Computed values

Q: What does r²SCAN+rVV10 give for Ti13Ni2 [P-1]?
A: The ratio of the second-greatest to the greatest of the three principal plasma energies is 0.89, the share of sunlight that a flat surface absorbs is 40 %, the transmittance of daylight through a film 10 nm thick is 20 %, the plasmonic quality −ε1/ε2 at 633 nm is 0.03, the reflectance at 633 nm is 57 % and the contrast of the reflectance between polarisations at 633 nm is 3 points.

Task: estimate the r²SCAN result for Sc<sub>2</sub>ZrN<sub>3</sub> [C2/m].
Answer: energy of formation -2.15 eV/atom

Task: estimate the r²SCAN result for the Cu<sub>2</sub>ZnSiTe<sub>2</sub>S<sub>2</sub> (3 0 -1) surface [C2].
Answer: surface energy 0.42 J/m2

Experiment gives MgS (rock-salt, Fm-3m) a formation enthalpy of -351 kJ/mol, or -1.82 eV/atom (298 K).
Q: What does r²SCAN+rVV10 give for MgS [F-43m]?
A: The energy of formation is -1.64 eV/atom.

Task: estimate the r²SCAN result for CaMn<sub>2</sub>O<sub>4</sub> marokite.
Answer: bulk modulus 125 GPa

Experiment gives AgFeO2 (3-layer polytype, R-3m) an optical gap of 1.82 eV (powder, diffuse reflectance).
Q: What does r²SCAN+U give for 2H-AgFeO2 [P63/mmc]?
A: The calculated band gap is 1.66 eV.

Task: estimate the r²SCAN, with independent particles result for Li6ZnGe2 [P3m1].
Answer: film's extinction coefficient k at 248 nm 2.73 and film's refractive index n at 248 nm 1.22

Task: estimate the r²SCAN result for Ca<sub>4</sub>Se<sub>3</sub> [R-3m].
Answer: root-mean-square Fermi velocity 2.93 10⁵ m/s, plasma frequency along a 1.20 eV, plasma frequency along b 1.20 eV and plasma frequency along c 0.57 eV

Q: What does r²SCAN give for Th3P4-type La<sub>3</sub>Se<sub>4</sub>?
A: The net moment is 0.00 μB/atom.

In experiments on FeO(OH) (lepidocrocite (γ), Cmcm), the mean surface energy is 0.62 J/m² (surface enthalpy, unhydrated surface).
Q: What does r²SCAN+U give for the (010) surface of gamma-FeO(OH) [Cmc21]?
A: The surface energy is 0.34 J/m2.

Q: What does r²SCAN give for TlTi3S6 [P-3m1]?
A: The root-mean-square Fermi velocity is 3.61 10⁵ m/s, the plasma frequency along a is 2.84 eV, the plasma frequency along b is 2.84 eV and the plasma frequency along c is 0.41 eV.

Q: What does PBEsol give for ZrSnO<sub>4</sub> [Cmmm]?
A: The energy of formation is -2.58 eV/atom.

Task: estimate the r²SCAN result for the Ba<sub>5</sub>Bi<sub>2</sub>O<sub>2</sub> (1 0 1) surface [P4/mmm].
Answer: surface energy 0.48 J/m2

Q: What does HSEsol give for ScInS3 [Cmc21]?
A: The calculated least direct gap is 2.84 eV, the calculated band gap with spin-orbit coupling is 2.74 eV, the density is 3.64 g/cm³ and the energy above competing phases is 45 meV/atom.

Task: estimate the r²SCAN result for TmIr<sub>2</sub>P<sub>2</sub> [P4/nmm].
Answer: energy of formation -1.07 eV/atom

When TaC (Fm-3m) is measured, the electron–phonon coupling constant is 0.65 (rock salt, powder, by McMillan's formula, specific heat and Tc with McMillan formula).
Task: estimate the linear response in PBEsol result for rock-salt TaC [Fm-3m].
Answer: electron-phonon coupling λ 0.75